DFT results

- AlLaPt [P4/nmm]: r²SCAN density of states within about 0.2 eV of the Fermi energy 0.549 states/eV per atom, Drude plasma energy ħω_p averaged over directions 4.498 eV, intraband plasma energy for polarisation parallel to the basal plane 5.063 eV, Drude plasma energy ħω_p along the c axis 3.068 eV, direction-averaged ρλ 13.98 10⁻¹⁶ Ω m², ρλ perpendicular to the c-axis 11.34 10⁻¹⁶ Ω m²
- Nb2TiSiC4 [P3m1]: LAK density of states within about 0.2 eV of the Fermi energy 0.443 states/eV per atom
- CaRh2Zn2B [P4/mmm, no. 123]: HSE06 density of states within about 0.2 eV of the Fermi energy 0.270 states/eV per atom, G_VRH 69.68 GPa, Young's modulus (Voigt–Reuss–Hill average) 174.9 GPa, c11 299.6 GPa, c12 71.65 GPa, c13 47.20 GPa
- C49 TiSi2 [Cmcm], +3% uniaxial strain along [001]: r²SCAN density of states within about 0.2 eV of the Fermi energy 0.256 states/eV per atom, strain-induced change in total energy 10.99 meV/atom, applied uniaxial stress (σ > 0 for tension) 8.121 GPa
- BaZnGe [P63/mmc, no. 194], on the lattice of CaZnGe: HSE06 density of states within about 0.2 eV of the Fermi energy 0.063 states/eV per atom
- V3Ge [P4/mmm, no. 123]: r²SCAN density of states within about 0.2 eV of the Fermi energy 0.974 states/eV per atom, mean Fermi velocity ⟨vF⟩ 2.302 10⁵ m/s, Drude plasma energy ħω_p averaged over directions 3.865 eV, intraband plasma energy for polarisation parallel to the basal plane 3.688 eV, Drude plasma energy ħω_p along the c axis 4.196 eV, direction-averaged ρλ 8.965 10⁻¹⁶ Ω m²
- Mo2BSn [P63/mmc, no. 194]: HSE06 density of states within about 0.2 eV of the Fermi energy 0.469 states/eV per atom
- HfAu5Al [P4/mmm, no. 123]: HSE12s density of states within about 0.2 eV of the Fermi energy 0.408 states/eV per atom
- NiAl5 [C2/m, no. 12]: WC density of states within about 0.2 eV of the Fermi energy 0.391 states/eV per atom
- gallium(III) phosphide [I4mm, no. 107]: r²SCAN density of states within about 0.2 eV of the Fermi energy 0.343 states/eV per atom, mean Fermi velocity ⟨vF⟩ 8.458 10⁵ m/s
- LaOs2Al2B [P4/mmm, no. 123]: BLYP density of states within about 0.2 eV of the Fermi energy 0.344 states/eV per atom
- Sc3S2 [R-3m, no. 166], +4.5% shear strain between [11-20] and [0001]: AM05 density of states within about 0.2 eV of the Fermi energy 0.958 states/eV per atom
- CuGeAsTe [R3m]: HSE06 density of states within about 0.2 eV of the Fermi energy 0.175 states/eV per atom, mean Fermi velocity ⟨vF⟩ 4.593 10⁵ m/s
- indium metal [Cmcm, no. 63]: BEEF-vdW density of states within about 0.2 eV of the Fermi energy 0.464 states/eV per atom, Drude plasma energy ħω_p averaged over directions 10.06 eV, direction-averaged ρλ 7.381 10⁻¹⁶ Ω m²; vs measured: In (I4/mmm): plasma energy = 10.9 eV (unrestricted Drude plus two-Lorentz fit)
- GaSb3Se4Te2 [R3m, no. 160], -0.8% biaxial strain in the (0001) plane: rVV10 density of states within about 0.2 eV of the Fermi energy 0.122 states/eV per atom, strain-induced change in total energy 0.859 meV/atom, average in-plane stress (tensile positive) -0.587 GPa
- Rh2Sn3Pb [Fmm2, no. 42]: LDA density of states within about 0.2 eV of the Fermi energy 0.443 states/eV per atom
- Cu5In [R32, no. 155]: LDA density of states within about 0.2 eV of the Fermi energy 0.294 states/eV per atom
- V3Au2 [I4/mmm, no. 139]: GGA-PBEsol density of states within about 0.2 eV of the Fermi energy 0.769 states/eV per atom, G_VRH 57.44 GPa, Young's modulus (Voigt–Reuss–Hill average) 156.8 GPa, c11 268.9 GPa, c12 146.1 GPa, c13 170.1 GPa
- TaAlB4 [P6/mmm, no. 191]: rev-vdW-DF2 density of states within about 0.2 eV of the Fermi energy 0.130 states/eV per atom
- RuCuBi2O6 [R3, no. 146], at 6 GPa: GGA-PBEsol (remark: not the ground state) density of states within about 0.2 eV of the Fermi energy 0.542 states/eV per atom, spin polarisation of the electronic states near the Fermi level -11.11 %, largest local magnetic moment (spin contribution) 0.958 Bohr magnetons
- WPd3In2 [P4/mmm, no. 123]: SCAN+rVV10 density of states within about 0.2 eV of the Fermi energy 0.511 states/eV per atom
- NbInSn [Cmcm], on the lattice of ZrInSn: vdW-DF-C09 density of states within about 0.2 eV of the Fermi energy 0.456 states/eV per atom
- VAu4 [I4/mmm, no. 139], -3% biaxial strain in the (001) plane: GGA-PBEsol density of states within about 0.2 eV of the Fermi energy 0.568 states/eV per atom, average in-plane stress (tensile positive) -4.811 GPa
- RhPdO2 [R-3m]: WC+SOC density of states within about 0.2 eV of the Fermi energy 0.172 states/eV per atom, mean Fermi velocity ⟨vF⟩ 5.123 10⁵ m/s
- CoCrN2 [P63mc, no. 186]: r²SCAN density of states within about 0.2 eV of the Fermi energy 0.573 states/eV per atom
- Ta2HfW5 [Pmm2, no. 25]: MS-B86bl density of states within about 0.2 eV of the Fermi energy 0.875 states/eV per atom
- ScRh2NiB [P4/mmm, no. 123]: r²SCAN+SOC density of states within about 0.2 eV of the Fermi energy 0.056 states/eV per atom
- Sr2AgSn3 [Cm, no. 8]: rev-vdW-DF2 density of states within about 0.2 eV of the Fermi energy 0.500 states/eV per atom
- AuB [P-3m1, no. 164]: TM density of states within about 0.2 eV of the Fermi energy 0.355 states/eV per atom, mean Fermi velocity ⟨vF⟩ 7.877 10⁵ m/s
- Ta3B2 [P4/mbm, no. 127]: r²SCAN density of states within about 0.2 eV of the Fermi energy 0.238 states/eV per atom
- TaMoVCrC2 [P4mm], -1% uniaxial strain along [110]: LDA+SOC density of states within about 0.2 eV of the Fermi energy 0.554 states/eV per atom
- ordered PtSe1.5Te0.5 [P3m1, no. 156], +2% uniaxial strain along [1-100], other dimensions held: HSE06+D3(BJ) density of states within about 0.2 eV of the Fermi energy 0.215 states/eV per atom, strain-induced change in total energy 5.524 meV/atom, applied uniaxial stress (σ > 0 for tension) 4.312 GPa